TaNO in C2/m, #12
functional: SevenNet-l3i5 (machine-learned potential)
cell volume per atom: 14 Å^3/atom
expt.: volume = 13.51 Å³/atom (diffraction)

TaWMo2S5Se3 in Pm
functional: PBE+D3(BJ)
cell volume per atom: 19 Å^3/atom

marcasite-type iron diselenide in Pnnm, #58
functional: r²SCAN
cell volume per atom: 16 Å^3/atom
expt.: volume = 16.48 Å³/atom (50 K, diffraction)

TaNbN2 in P321
functional: GGA-PBEsol
cell volume per atom: 11 Å^3/atom

LaYTa2O8 in P1, #1
functional: GGA-PBEsol
cell volume per atom: 12 Å^3/atom

Cu4OS in P-43m, #215
functional: GGA-PBEsol
cell volume per atom: 16 Å^3/atom

Cu2InGaO4 in P-3m1
functional: GGA-PBE
cell volume per atom: 13 Å^3/atom

Si3GeO8 in P-4m2, #115
functional: rigid-ion Morse (force field)
cell volume per atom: 18 Å^3/atom